Calculated properties

Compound, Symmetry, System, lab value, Functional, Remark, Result
AuIn2Yb, Cmcm, "(001) slab, 7.5 Å thin film", -, MS-PBEl, doubtful, "near-Fermi-level density of states (DOS, window half-width ≈ 0.2 eV) 0.529 states/eV per atom"
CMoN2Ta2, Pm, -, -, vdW-DF, -, V/N 11.8 A^3/atom
In4NP3, P3m1, "(11-20) slab, 8.0 Å thin film", -, PBEsol+D3, -, ionization energy 5.25 eV
Y6BiO12, R-3, "N substituting for O (4-fold site), 8.33% N", -, r2SCAN meta-GGA, -, "near-Fermi-level density of states (DOS, window half-width ≈ 0.4 eV) 0.012 states/eV per atom"
BeHgZn2S4, R3m, -, -, DFT (PBEsol), doubtful, static dielectric constant ε0 11.4
Ag2O6TeZn2, C2/m, "(010) slab, 9.2 Å thin film", -, DFT-LDA, -, electron affinity 4.67 eV
MgPbSSe, P-6m2, "(11-20) slab, 5.9 Å thin film", -, SevenNet-0 (machine-learned potential), -, surface energy σ 0.41 J m-2
Cu5Ni6Ta, P2/m, "(001) slab, 18.4 Å thin film", -, r²SCAN+rVV10, -, work function φ 4.95 eV
C15 TaV2, Fd-3m, "Pt incorporated on the vanadium sublattice, site fraction 1/16", -, r2SCAN meta-GGA, -, cell parameter a 7.115 Å; average distance from the dopant site to its 6 nearest neighbors 2.559 Å; ΔV_atom/V_atom 0.545 %
GaMoNbTi, P4mm, "neutral Ti-on-Nb antisite, 32-atom cell, μi = μi(pure element)", -, r2SCAN meta-GGA, -, formation energy -0.32 eV
MgZnGa, P-6m2, "(11-20) surface, 8.7 Å film", -, PBEsol+D3(BJ), doubtful: it includes the strain energy of another functional's geometry, surface energy σ 1.36 J m-2
CaLaPdAu, -, "(110) film, about 10 Å thick, with Cu for the outermost Au", -, SOGGA, -, work function φ 2.63 eV
IrNi3Si2, Pmc21, "neutral Si-site vacancy (next to 4 Ir and 5 Ni), supercell of 24 atoms", -, r²SCAN+SOC, -, "near-Fermi-level density of states (DOS, window half-width ≈ 0.4 eV) 0.605 states/eV per atom"
O4PbZr, I41/a, "(110) slab, 3.7 Å thin film", -, HSE06 hybrid DFT, -, calculated energy band gap 2.46 eV
CaGaPdSr, Amm2, "(010) slab, 10.9 Å thin film", -, r2SCAN meta-GGA, -, "near-Fermi-level density of states (DOS, window half-width ≈ 0.2 eV) 0.626 states/eV per atom"
Mg5PdZn2, Fmmm, "Ag incorporated on the Pd sublattice, site fraction 1/4", -, HSE06 hybrid DFT, -, substitution energy 1.23 eV
GaAl7N8, Amm2, "neutral Ga-on-Al antisite (site 5 of 5), 64-atom cell", -, HSE06 hybrid DFT, -, calculated largest energy gap near the Fermi level 4.285 eV; calculated electronic gap between occupied and empty levels 4.285 eV
As3Sc8SiTe4, R-3m, -, -, DFT-LDA, -, "near-Fermi-level density of states (DOS, window half-width ≈ 0.4 eV) 0.422 states/eV per atom"
Ag2AuMg3, -, "(101) slab, slab thickness ca. 9 Å, Miller indices {310} in the underlying cubic lattice, Li substitution at the outermost Ag positions", -, r2SCAN meta-GGA, -, work function φ 3.06 eV
Al7As5Sb2, Imm2, "Ge incorporated on the As sublattice (site 2 of 3), 10% Ge-doped", -, r2SCAN meta-GGA, -, cell parameter a 4.060 Å; cell length b 28.98 Å; c-axis lattice parameter 5.873 Å; average distance from the dopant site to its 4 nearest neighbors 2.460 Å; ΔV_atom/V_atom 0.184 %
post-perovskite GeMgO3, Cmcm, "Ga incorporated on the Mg sublattice, site fraction 1/6", "undoped GeMgO3 (Pbca): optical gap = 5.68 eV (polycrystal, 295 K, diffuse reflectance)", HSE06 hybrid DFT, "doubtful: the moment doesn't fit the electron count, so bands are partly filled on this k-mesh", calculated largest energy gap near the Fermi level 2.987 eV; calculated electronic gap between occupied and empty levels 0.000 eV; total magnetic moment per cell 0.750 μB; maximum site-projected spin moment 0.379 μB
TaMoS2Te2, Pm, "sheet, 1 layer", -, OFR2, -, "near-Fermi-level density of states (DOS, window half-width ≈ 0.2 eV) 0.644 states/eV per atom"
Ag2CuSnSe4, I-42m, "neutral Se-on-Sn antisite, 32-atom cell", -, r2SCAN meta-GGA, -, "near-Fermi-level density of states (DOS, window half-width ≈ 0.4 eV) 0.499 states/eV per atom"
Ag3Al3Cu2, P3m1, "(11-20) slab, 4.3 Å thin film", -, DFT (PBEsol), doubtful, "near-Fermi-level density of states (DOS, window half-width ≈ 0.2 eV) 0.392 states/eV per atom"